DFT results

Q: What does PBEsol give for HfRh4Zn2Si (space group P4/mmm)?
A: The B_0 is 219 GPa.

Task: estimate the PET-OMAD-S (machine-learned potential) result for rock-salt ZrC (space group Fm-3m).
Answer: v_L (polycrystal) 7.873 km s⁻¹, polycrystalline transverse sound velocity 4.576 km s⁻¹ and Debye temperature from elastic constants 647.5 K
When it is measured, the longitudinal speed of sound is 8.24 km/s (298 K) and the Debye temperature is 617 K (NaCl type, 298 K, diffraction, X-ray Debye-Waller factors).

Q: What does r2SCAN0 give for tetragonal In3AgSb2Te2 (space group P-4m2, No. 115)?
A: The theoretical min. direct gap is 1.292 eV.

Q: What does r2SCAN give for cubic LiNaS (space group F-43m, No. 216)?
A: The average volume per atom is 19.4 Å³ per atom.

Task: estimate the PBE0 result for CaGe2Br6 (space group R-3m).
Answer: theoretical energy band gap 3.63 eV

Q: What does PBEsol give for monoclinic PbAgBr2Cl (space group Pm, No. 6)?
A: The maximum zone-centre phonon frequency ω_max of the modelled cell is 176.3 cm^-1 and the ΔE_mix vs. Pm AgPbBr3 and Pm AgPbCl3 is 2.722 meV atom⁻¹.

Q: What does r2SCAN+SOC give for NbFe4 (space group I4/mmm)?
A: The DOS near E_F (about ±0.2 eV) is 0.717 states/eV per atom, the maximum atom-resolved spin moment is 2.786 μ_B and the magnitude of the largest atomic orbital magnetic moment is 0.043 μ_B.

Task: estimate the r2SCAN result for tetragonal AlCuMg2Se4 (space group I-42m, No. 121) (+1.5% biaxial strain in the (100) plane).
Answer: strain energy E_s 2.046 meV atom⁻¹ and average in-plane stress (σ_xx + σ_yy)/2 (tensile > 0) 0.903 GPa

Q: What does QSGW give for delafossite silver aluminum oxide (space group R-3m, No. 166)?
A: The theoretical energy band gap is 3.63 eV.
Experimentally, it has a band gap of 3.2 eV (3-layer polytype, powder, diffuse reflectance).

Q: What does PBEsol give for BaNi2Si (space group Pmmn)?
A: The E_f is -0.49 eV atom⁻¹.

Task: estimate the SevenNet-0 (machine-learned potential) result for BaSnN2 (space group P4/nmm).
Answer: lowest zone-centre optic mode frequency (negative when imaginary) 67.85 cm^-1

Task: estimate the BEEF-vdW result for ZrMoSe3Te (space group P3m1) (at 1 GPa).
Answer: theoretical energy band gap 0.00 eV

Q: What does PBEsol give for monoclinic PbSnTl2Se3 (space group Cm, No. 8) (remark: without LO-TO splitting)?
A: The maximum zone-center phonon frequency (no LO-TO splitting) is 168 cm^-1.

Task: estimate the PBEsol result for trigonal K2GeSnBi2 (space group P3m1, No. 156) (remark: without LO-TO splitting).
Answer: maximum zone-center phonon frequency (no LO-TO splitting) 180 cm^-1

Q: What does r2SCAN+D3(BJ)-ATM+SOC give for trigonal Ga2ZnPt2 (space group P-3m1, No. 164)?
A: The E_f is -0.60 eV atom⁻¹.

Q: What does HSE06 give for rhombohedral V2ZrN3 (space group R32, No. 155) (on the lattice of ZrNb2N3)?
A: The magnetization M is 0.19 μ_B/atom.

Q: What does PET-OMAD-S+D3(BJ) (machine-learned potential) give for trigonal BiInSnSe (space group P3m1, No. 156)?
A: The lowest zone-centre optic mode frequency (negative when imaginary) is 29.15 cm^-1.

Task: estimate the HSE06 result for tetragonal Pt2RhSc (space group P4/mmm, No. 123) (+2% uniaxial strain along [100], other dimensions held).
Answer: DOS near E_F (about ±0.2 eV) 0.624 states/eV per atom, average band velocity magnitude at E_F 5.460 10⁵ m/s, strain energy E_s 6.137 meV atom⁻¹ and tension-positive uniaxial stress 6.234 GPa

Task: estimate the LDA result for rhombohedral bismuth antimonide (space group R3m, No. 160).
Answer: maximum zone-centre phonon frequency ω_max of the modelled cell 132.0 cm^-1

Q: What does PET-OMAD-S (machine-learned potential) give for Hg4Zn3Se2Te5 (space group R3m) (+2.4% biaxial strain in the (11-20) plane)?
A: The average volume per atom is 30.8 Å³ per atom.

Q: What does PBEsol give for Ge8SiC (space group Imm2) (-3.6% biaxial strain in the (001) plane)?
A: The DOS near E_F (about ±0.2 eV) is 0.136 states/eV per atom, the strain energy E_s is 26.08 meV atom⁻¹ and the average in-plane stress (σ_xx + σ_yy)/2 (tensile > 0) is -6.017 GPa.

Q: What does vdW-DF-cx give for monoclinic Sn2Pb4SeSTe4 (space group Cm, No. 8) (remark: doubtful: the gap is so narrow that the bands may be inverted)?
A: The effective mass of electrons is 0.11 m₀.

Task: estimate the r2SCAN result for Ba2Ti3MnAs4O2 (space group Fmmm) (remark: doubtful).
Answer: B_0 76 GPa

Task: estimate the PBEsol result for AgBiO2 (space group C2/m).
Answer: theoretical energy band gap 1.10 eV

Q: What does r2SCAN+rVV10 give for tetragonal CuNiZrSi2 (space group I-4m2, No. 119) (+1.2% uniaxial strain along [100])?
A: The DOS near E_F (about ±0.2 eV) is 0.262 states/eV per atom.

Q: What does GFN1-xTB (tight binding) give for monoclinic ordered Zr2Se0.5S0.5 (space group C2/m, No. 12)?
A: The DOS near E_F (about ±0.4 eV) is 4.199 states/eV per atom and the ΔE_mix vs. P63/mmc Zr2S and P63/mmc Zr2Se is -5.767 meV atom⁻¹.

Task: estimate the r2SCAN+rVV10 result for monoclinic PbSnSr3Li4N6 (space group Cm, No. 8).
Answer: theoretical energy band gap 1.38 eV

Task: estimate the r2SCAN+rVV10 result for rhombohedral Al5P3AsSb (space group R3m, No. 160).
Answer: theoretical energy band gap 0.28 eV

Q: What does PBE0 give for NaPbSeI (space group R3m)?
A: The theoretical energy band gap is 3.28 eV.

Q: What does PET-OMAD-S+D3(BJ) (machine-learned potential) give for tetragonal Al3PSb2 (space group I-4m2, No. 119) (+0.5% biaxial strain in the (110) plane)?
A: The strain energy E_s is 0.319 meV atom⁻¹ and the average in-plane stress (σ_xx + σ_yy)/2 (tensile > 0) is 0.413 GPa.

Task: estimate the rVV10 result for trigonal Ga3InTe3S (space group P3m1, No. 156) (-2% biaxial strain in the (0001) plane) (remark: without LO-TO splitting).
Answer: maximum zone-center phonon frequency (no LO-TO splitting) 275 cm^-1

Q: What does r2SCAN+D3(BJ)-ATM give for TaVMo2 (space group Cmmm)?
A: The E_f is -0.08 eV atom⁻¹.